Ca2SnO4 (Pbam, No. 55), under uniaxial strain of -1.5% in the [001] direction by PET-MAD-S 1.6+D3(BJ) (machine-learned potential) (remark: without LO-TO splitting) → top zone-centre optical mode 613 cm⁻¹
Mn2Ni4InGa (R-3m, No. 166) by PET-OMat-S (machine-learned potential) (remark: without LO-TO splitting) → top zone-centre optical mode 238 cm⁻¹
K2GeO3 (C2/c, No. 15) by MACE-MPA-0 (machine-learned potential) (remark: without LO-TO splitting) → top zone-centre optical mode 754 cm⁻¹
GaAl3O6 (R3, No. 146), (0001) plane strained biaxially by +0.75% by DFT-LDA (remark: without LO-TO splitting) → top zone-centre optical mode 725 cm⁻¹
Hg2SeTe (P-4m2, No. 115), under uniaxial strain of -3% in the [001] direction by Stillinger-Weber (force field) (remark: without LO-TO splitting) → top zone-centre optical mode 205 cm⁻¹
SnO (Pmn2_1, No. 31), (010) plane strained biaxially by +1.2% by DFT-LDA (remark: without LO-TO splitting) → top zone-centre optical mode 476 cm⁻¹
1T-PtSe2 (P-3m1), at 3 GPa by vdW-DF-cx (remark: without LO-TO splitting) → top zone-centre optical mode 221 cm⁻¹
hexagonal La2O3 (P-3m1), +2.25% biaxial strain in the (0001) plane by GGA-PBEsol (remark: without LO-TO splitting) → top zone-centre optical mode 434 cm⁻¹ [measured: unstrained La2O3 (P-3m1): highest zone-centre phonon 408 cm⁻¹ (single crystal, Raman spectroscopy)]
SiGe (R-3m, No. 166), (11-20) plane strained biaxially by -1% by DFT-LDA (remark: without LO-TO splitting) → top zone-centre optical mode 490 cm⁻¹ [measured: Si0.5Ge0.5 (diamond-type random alloy, Fd-3m): highest zone-centre phonon 490 cm⁻¹ (film, 300 K, Raman scattering)]
δ-TiH2 (Fm-3m, No. 225), (110) in-plane biaxial strain of -2.25%, no out-of-plane cell relaxation by GGA-PBE (remark: without LO-TO splitting) → top zone-centre optical mode 1367 cm⁻¹
FeZnTe2 (R3m, No. 160) by MACE-MPA-0 (machine-learned potential) (remark: not the ground state; without LO-TO splitting) → top zone-centre optical mode 200 cm⁻¹
CaZrO3 (I4/mcm, No. 140) by rigid-ion Morse (force field) (remark: without LO-TO splitting) → top zone-centre optical mode 974 cm⁻¹
MgPbO2 (P4/nmm, No. 129), under uniaxial strain of -1.6% in the [001] direction by GGA-PBEsol (remark: without LO-TO splitting) → top zone-centre optical mode 641 cm⁻¹
TiCoPtCu (Pmmm) by GGA-PBE (remark: without LO-TO splitting) → top zone-centre optical mode 265 cm⁻¹
ZrVGe4 (F222, No. 22) by SevenNet-0 (machine-learned potential) (remark: without LO-TO splitting) → top zone-centre optical mode 232 cm⁻¹
YSc (P-6m2, No. 187), under uniaxial strain of +1.5% in the [0001] direction by GGA-PBEsol (remark: without LO-TO splitting) → top zone-centre optical mode 183 cm⁻¹
Ag2SnBr6 (Fm-3m, No. 225) by DFT-LDA (remark: without LO-TO splitting) → top zone-centre optical mode 240 cm⁻¹
VSe2, sheet by PW91 (remark: doubtful; without LO-TO splitting) → top zone-centre optical mode 304 cm⁻¹
CoCu (P4/nmm, No. 129) by PET-OMat-S (machine-learned potential) (remark: without LO-TO splitting) → top zone-centre optical mode 274 cm⁻¹
NaNO2 (Imm2), -1% uniaxial strain along [010] by GGA-PBE (remark: without LO-TO splitting) → top zone-centre optical mode 1317 cm⁻¹ [measured: unstrained NaNO2 (ferroelectric, Imm2): highest zone-centre phonon 1320 cm⁻¹ (298 K, nu1 internal mode, A1; only TO frequencies listed)]
wolframite-type InVO4 (P2/c, No. 13) by GGA-PBEsol (remark: without LO-TO splitting) → top zone-centre optical mode 805 cm⁻¹ [measured: InVO4 (Cmcm): highest zone-centre phonon 918 cm⁻¹ (Raman)]
ZnMg (P4/mmm, No. 123) by PET-OMAD-S (machine-learned potential) (remark: doubtful; without LO-TO splitting) → top zone-centre optical mode 216 cm⁻¹
ScTaO4 (Cmc2_1, No. 36) by SevenNet-l3i5 (machine-learned potential) (remark: without LO-TO splitting) → top zone-centre optical mode 957 cm⁻¹
Sr2TiRuO6 (I4/m, No. 87) by SevenNet-0 (machine-learned potential) (remark: without LO-TO splitting) → top zone-centre optical mode 727 cm⁻¹